Crystal, Space group, System, Functional, Remark, Result, lab value
ordered Sr0.5Ca0.5AuGa, "P-3m1, no. 164", -, r2SCAN, -, density of electronic states g(E) within roughly 0.2 eV on either side of the Fermi level 0.526 states/eV per atom; Drude plasma energy ħω_p averaged over directions 5.015 eV; unscreened plasma energy in the basal plane 5.600 eV; unscreened plasma frequency along c 3.567 eV; mean ρ_0 × λ over crystal directions 14.44 10⁻¹⁶ Ω m²; ab-plane ρ × λ 12.05 10⁻¹⁶ Ω m², -
O5SbTa, "P4/nmm, no. 129", -, HSE06, -, theoretical band gap 4.20 eV, -
As2Cu2Zr, "P-3m1, no. 164", -, PBEsol, without LO-TO splitting, highest Γ-point phonon frequency 247 1/cm, -
Cd3Zn2Se2Te3, R3m, "+1.5% biaxial strain in the (0001) plane, other dimensions held", HSE06, -, mean nearest-neighbor separation 2.661 Å; shortest Se–neighbor distance in the first coordination shell 2.481 Å; longest Se–neighbour distance in the first coordination sphere 2.713 Å, -
CHfMo, "P31m, no. 157", -, PET-OMat-S (machine-learned potential), -, volume per atom 14.1 Å3/atom, -
AsHSi, "P3m1, no. 156", -, PBEsol+D3(BJ), -, volume per atom 17.5 Å3/atom, -
Al4Cu4Mo3V, "I4mm, no. 107", pressure: 4 GPa, HSE06, -, density of electronic states g(E) within roughly 0.4 eV on either side of the Fermi level 0.319 states/eV per atom, -
AlC2Nb4P, "P-6m2, no. 187", -, HSE06, -, density of electronic states g(E) within roughly 0.2 eV on either side of the Fermi level 0.313 states/eV per atom, -
NiSbTi, "P4/nmm, no. 129", -, PBEsol, -, volume per atom 16.2 Å3/atom, NiSbTi (F-43m): volume = 16.92 Å³/atom (diffraction)
MgAu3B, Amm2, on the lattice of MgRh3B, HSE06, -, density of electronic states g(E) within roughly 0.2 eV on either side of the Fermi level 0.374 states/eV per atom, -
GeLu3Se2, "Immm, no. 71", -, optB88-vdW, -, volume per atom 23.1 Å3/atom, -
BeSeTeZn, "Pmm2, no. 25", under uniaxial strain of +3.6% in the [001] direction, SCAN, -, E_strain 5.876 meV per atom; applied uniaxial stress (σ > 0 for tension) 2.561 GPa, -
ordered Cs0.5Rb0.5AsF4, "C2, no. 5", -, PBEsol, -, lowest zone-center optical phonon frequency (negative if imaginary) 33.16 1/cm; average ε_∞ 2.211; n_∞ (orientational average) 1.487, -
Cu2LaMg, "Fm-3m, no. 225", -, r²SCAN+SOC, -, density of electronic states g(E) within roughly 0.2 eV on either side of the Fermi level 0.818 states/eV per atom; Fermi-surface average of v_F 4.108 10⁵ m/s, -
F3InMg, "Pm-3m, no. 221", -, HSE06, -, theoretical band gap 3.75 eV, -
Pd3Se5Te, "P3m1, no. 156", in the Pt3TeSe5 lattice, r2SCAN, -, density of electronic states g(E) within roughly 0.2 eV on either side of the Fermi level 0.417 states/eV per atom, -
PtRu, "P-3m1, no. 164", -, r²SCAN+rVV10, -, density of electronic states g(E) within roughly 0.2 eV on either side of the Fermi level 1.229 states/eV per atom; Fermi-surface average of v_F 4.107 10⁵ m/s, -
Al2BGa2P5, "R3m, no. 160", "(10-10) biaxial strain, ε_∥ = +1.5%, ε_⊥ = 0", PBEsol, -, E_strain 5.902 meV per atom; direction-averaged in-plane stress σ_ip (positive for tension) 3.289 GPa, -
ordered Ga0.4Al0.6As, "Cm, no. 8", under uniaxial strain of -2.4% in the [100] direction, PBEsol, -, theoretical smallest valence-to-conduction band gap at the same k-point 1.173 eV, -
AgIn4, C2/m, -, r2SCAN, -, ΔH_f 0.02 eV/atom, -
CGe2Pb7, "R3m, no. 160", -, r2SCAN, without LO-TO splitting, highest Γ-point phonon frequency 432 1/cm, -
Ba2Rh, P63mc, -, BEEF-vdW, -, density of electronic states g(E) within roughly 0.2 eV on either side of the Fermi level 0.702 states/eV per atom, -
AcRbS2, "P6_3/mmc, no. 194", -, r²SCAN+D4, -, ε(0) 10.6, -
Au2BaLaSn2, "C2/m, no. 12", -, BEEF-vdW, -, volume per atom 29.7 Å3/atom, -
BaPt2Zn4, I4/mmm, -, PBEsol, -, bulk modulus B 112 GPa, -
NaBiF4, I41/amd, -, r2SCAN, -, electron effective mass 1.09 m0, -
MgZnSe2, R-3m, -, r2SCAN, doubtful, harmonic mean of the directional hole effective masses 0.575 m0, -
Lu2Si2O7, C2/m, -, HSE06, -, ΔH_f -3.36 eV/atom, -
ordered Mg0.5Zn0.5S0.625Se0.375, "R3m, no. 160", -, r2SCAN, -, volume per atom 22.3 Å3/atom, -
Sb4AlNAs4, I-4, -0.5% uniaxial strain along [110], r2SCAN, -, lowest zone-center optical phonon frequency (negative if imaginary) 58.58 1/cm, -
ruthenium dinitride (RuN2), "Pnnm, no. 58", under uniaxial strain of +3% in the [001] direction, r²SCAN-L, -, E_strain 8.283 meV per atom; applied uniaxial stress (σ > 0 for tension) 9.817 GPa, -
CdPd2Ti, "P4/mmm, no. 123", -, PET-OMAD-S (machine-learned potential), doubtful: the cell is unstable against strain in DFT, Hill-averaged shear modulus G_H 26.96 GPa; Hill Young's modulus E_H 75.63 GPa; elastic constant C11 138.9 GPa; elastic constant C12 134.4 GPa; elastic constant C13 116.5 GPa; elastic constant C33 154.2 GPa, -